Simulation summary

| Crystal | Space group | System | measured | Method | Remark | Result |
|---|---|---|---|---|---|---|
| Ge8SiC | Imm2, No. 44 | - | - | PET-OMAD-S (machine-learned potential) | - | volume 20 Å³/atom |
| gamma-magnesium hydride | - | initial structure: Pbcn | bulk modulus = 44 GPa (295 K) | PBEsol | - | bulk modulus 49 GPa |
| BAl4Sb5 | Cm, No. 8 | - | - | r2SCAN+rVV10+SOC | - | volume 27 Å³/atom |
| CdMg2O3 | P3m1, No. 156 | - | - | DSH | - | calculated band gap 3.9 eV |
| MgZnCdSeTe2 | C2, No. 5 | - | - | PBEsol | - | volume 29 Å³/atom |
| K2AgSbO4 | I-4, No. 82 | - | - | PBEsol+D3 | - | calculated smallest direct gap 0.658 eV |
| MoWAl | I4mm, No. 107 | - | - | SOGGA | - | resistivity times mean free path, ρλ (in the basal plane) 12.29 10⁻¹⁶ Ω m²; resistivity times mean free path, ρλ (along c) 6.936 10⁻¹⁶ Ω m² |
| Y2Ni4SnSi3 | Amm2, No. 38 | - | - | r²SCAN | - | lowest optical phonon at the zone centre (negative if imaginary) 94.68 cm⁻¹ |
| Zr4InSnN2 | P-6m2, No. 187 | - | - | PBEsol | - | bulk modulus 150 GPa |
| PdSi2 | Fm-3m | - | - | vdW-DF-C09 | - | density of states within about 0.2 eV of the Fermi level 0.307 states/eV per atom; mean Fermi velocity 8.298 10⁵ m/s |
| KAg2PSe4 | I-42m | - | - | mBJ | - | mean electron effective mass 0.29 m_e |
| CaSb2 (calcium diantimonide) | Cmcm, No. 63 | - | - | PET-OMAD-S (machine-learned potential) | - | volume 27 Å³/atom |
| Tl3ClBr2 | Immm, No. 71 | - | - | LAK | - | calculated smallest direct gap 2.642 eV |
| LaAgGa6 | P4/mmm | - | - | WC | - | calculated band gap 0.0 eV |
| Al3Bi2SbO6 | C2/m | - | - | HISS | - | volume 13 Å³/atom |
| YPdGa2 | R-3m | - | - | PBEsol | without LO-TO splitting | highest zone-center phonon frequency 220 cm-1 |
| scheelite-type yttrium orthovanadate | - | - | YVO4 (zircon, I41/amd): band gap = 3.8 eV (single crystal, optical absorption and reflectance) | HSE06 | - | calculated band gap 4.4 eV |
| RbCdAsBr3Cl3 | P1, No. 1 | - | - | PET-OMAD-S (machine-learned potential) | - | shear modulus (Hill average) 5.16 GPa; Young's modulus (Hill average) 13.79 GPa; Poisson's ratio (Hill average) 0.335; longitudinal speed of sound in a polycrystal 2.453 km/s; transverse speed of sound in a polycrystal 1.221 km/s; elastic Debye temperature 127.2 K |
| Rb2TlI3 | Immm, No. 71 | -1.5% equibiaxial strain in (001) | - | GW (G0W0@HSE06) | - | calculated smallest direct gap 5.501 eV |
| GaVO4 | Cmcm | - | - | LC-ωPBE | - | calculated band gap 10.3 eV |
| Mg2Ru2P | P4/mbm, No. 127 | - | - | vdW-DF-cx | doubtful: it includes the strain energy of another functional's geometry | formation energy -0.4 eV/atom |
| Rh4TiAl5 | P4/mmm, No. 123 | - | - | PET-OMat-S (machine-learned potential) | - | shear modulus (Hill average) 89.00 GPa; Young's modulus (Hill average) 225.3 GPa; elastic constant C11 279.3 GPa; elastic constant C12 97.26 GPa; elastic constant C13 116.6 GPa; elastic constant C33 227.5 GPa |
| RuNi2Ge4 | R-3m | - | - | PBEsol | - | lowest optical phonon at the zone centre (negative if imaginary) 100.4 cm⁻¹ |
| SnSi3Ge6 | Cm | - | - | HSE06 | - | calculated smallest direct gap 1.179 eV |